DFT results

When K2ReCl6 (Fm-3m) is measured, the volume is 26.64 Å³/atom (diffraction). HSE06 hybrid DFT predicts that antifluorite K2ReCl6 [Fm-3m] (remark: not the ground state) has a volume of 27.7 Å³ per atom. DFT (PBEsol) predicts that La2SSe2 [C2/m, monoclinic] (remark: doubtful) has a direction-averaged hole mass m_h (harmonic mean) of 1.410 m0. r2SCAN meta-GGA predicts that Mn3Cu3Se8 [R-3m, rhombohedral] (magnetic ordering: UUD) has a max. atomic spin moment m_s of 3.522 μ_B. HSE06 hybrid DFT predicts that BaFeS2O8 [P-3m1, trigonal] (+0.75% strain applied along the [0001] axis) has a mean lateral strain ε_lat of -0.170 %.